Calculated properties

DFT (r2SCAN) run on SrIrO3 (C2/c) finished: spin-wave exchange stiffness D = 315 meV Å², exchange stiffness constant = 2.0 pJ/m
DFT (r2SCAN) run on Gd3Os (Pnma, No. 62), 189Os Mössbauer spectroscopy finished: quadrupole coupling eQV_zz at the Os site = 9.89 mm/s, EFG tensor eigenvalue V_zz for Os = 13.9 ×10²¹ V/m², asymmetry parameter of the electric field gradient at Os = 0.13
DFT (r2SCAN) run on NZP-type KZP, at 300 K finished: four-phonon share of heat-carrying phonon scattering in per cent = 18, coherence contribution to lattice thermal conductivity in percent = 44
DFT (r2SCAN) run on Au2SbSe (R-3m, No. 166), 197Au Mössbauer spectroscopy finished: Au quadrupole splitting = -0.24 mm/s, EFG tensor eigenvalue V_zz for Au = -2.23 ×10²¹ V/m², asymmetry parameter of the electric field gradient at Au = 0.00
DFT (r2SCAN) run on Ca3Ge (Cmcm, No. 63) finished: density of states at the Fermi energy = 0.21 per eV per atom
r²SCAN + SOC run on HfMnRh4Zn2 (P4/mmm) finished: magneto-crystalline anisotropy energy density K_MCA = 0.90 MJ/m³, E_MAE = 0.64 meV per magnetic atom
r²SCAN+rVV10 shifted to the HSE06 gap run on K3PuBr7 (Cm, No. 8) finished: RI at 589 nm = 1.44, optical absorption coefficient for vertical transitions at a wavelength of 589 nm = 5.0 per μm
GW (G₀W₀@r²SCAN) run on CuGaSeS (Cc, No. 9) finished: calculated direct gap E_g^dir = 1.74 eV, bandgap calculated with spin–orbit coupling (SOC) = 1.74 eV, calculated smallest direct gap including spin–orbit coupling (SOC) = 1.74 eV [expt.: CuGaSeS (I-42d): band gap = 2.08 eV (experimental value quoted from Samanta), optical gap = 1.92 eV (absorption)]
hybrid DFT (HSE06) run on Ag2HgSnTe3S (Cm, No. 8), Te-site N (N_{Te}), site 4b at 0.12 0.24 0.73 finished: acceptor ionization energy (0/1-) = 0.03 eV, E_c − ε(0/1-) = 0.52 eV
DFT (r2SCAN) run on MoMnRuAl (F-43m, No. 216) finished: Curie–Weiss temperature = -1150 K
hybrid DFT (HSE06) run on YWB4 (Pbam, No. 55), B vacancy (V_{B}), site 4h at 0.21 0.81 0.5 (remark: further charges may be stable) finished: ε(1+/0) − E_v = 0.15 eV, donor ionization energy (1+/0) = 0.27 eV
r²SCAN+rVV10 run on tetragonal Ba2ZrO4 (001)/post-perovskite CaPtO3 (010) interface finished: work of separation W_sep = 0.84 J/m^2, dipole potential step across the interface = 1.39 eV